Benchmark for KV4O8 (I4/m)

Volume. Measurements give 11.13 Å³/atom (diffraction). Calculations give 11.06 Å³/atom with r2SCAN and 11.16 Å³/atom with HSE06.